Calculated properties

When CdSnTe3 (space group R3m) is calculated with PET-OMat-S (machine-learned potential), the volume is 30.8 Å³ per atom.
When In2Ga4P3As3 (space group P1) is calculated with DFT (PBE), the volume is 24.2 Å³ per atom.
When Hf3ZrSe8 (space group P-3m1) is calculated with DFT-LDA, the volume is 23.1 Å³ per atom.
When PtSeTe (space group P3m1) is calculated with DFT (PBE), the volume is 23.5 Å³ per atom.
We ran SevenNet-0 (machine-learned potential) on ScTaO4 (space group I-4m2) and found that its volume is 13.5 Å³ per atom.
We ran rigid-ion Morse (force field) on SnSiGe2O8 (space group Pmmm) and found that its volume is 9.8 Å³ per atom.
When Li2TaNbO6 (space group R3) is calculated with DFT (PBE), the volume is 10.8 Å³ per atom.
When Na4IrO4 (space group I4/m) is calculated with SevenNet-l3i5 (machine-learned potential), the volume is 14.1 Å³ per atom.
When polar orthorhombic HfO2 (space group Pca2_1) is calculated with DFT (PBE), the volume is 11.4 Å³ per atom. When HfO2 (P21/c) is measured, the volume is 11.53 Å³/atom (diffraction).
We ran DFT (PBE) on GaSc3N4 (space group Pmm2) and found that its volume is 13.1 Å³ per atom.
We ran DFT (PBEsol) on Mg3Cd5Hg2S2Se8 (space group Pm) and found that its volume is 27.0 Å³ per atom.
We ran DFT (PBEsol) on Nb3BC (space group Pmc2_1) and found that its volume is 12.0 Å³ per atom.
When Sc2CN (space group P4/mmm) is calculated with optB88-vdW, the volume is 12.1 Å³ per atom.
When CsH2PO4 (space group P2_1/m) is calculated with AM05, the volume is 14.6 Å³ per atom. When CsH2PO4 (P21/m) is measured, the volume is 14.67 Å³/atom (diffraction).
When InN (space group F-43m) is calculated with PBE+D3(BJ), the volume is 16.0 Å³ per atom. In experiments on InN (P63mc), the volume is 15.39 Å³/atom (diffraction).
We ran DFT (r2SCAN) on Nb2VCN2 (space group I4/mmm) and found that its volume is 10.4 Å³ per atom.
We ran DFT (PBEsol) on La9Pd2Pt4 (space group P1) and found that its volume is 26.7 Å³ per atom.
We ran Tersoff (force field) on Si3C (space group P3m1) and found that its volume is 14.5 Å³ per atom.
We ran DFT (PBEsol) on Ta2Nb2SiN2 (space group F222) and found that its volume is 13.7 Å³ per atom.
When CaPd2As2 (space group I4/mmm) is calculated with DFT (PBEsol), the volume is 18.6 Å³ per atom.
When SrH2 (space group Fm-3m) is calculated with MS2, the volume is 16.8 Å³ per atom. In the lab, SrH2 (Pnma) shows a volume of 14.93 Å³/atom (293 K, diffraction).
When AlBN2 (space group R3m) is calculated with PET-OMat-S (machine-learned potential), the volume is 8.3 Å³ per atom.
We ran EAM (force field) on L11 CuNi (space group R-3m) and found that its volume is 11.4 Å³ per atom.
We ran PET-OMAD-S (machine-learned potential) on Cu2AsBr (space group P3m1) and found that its volume is 19.8 Å³ per atom.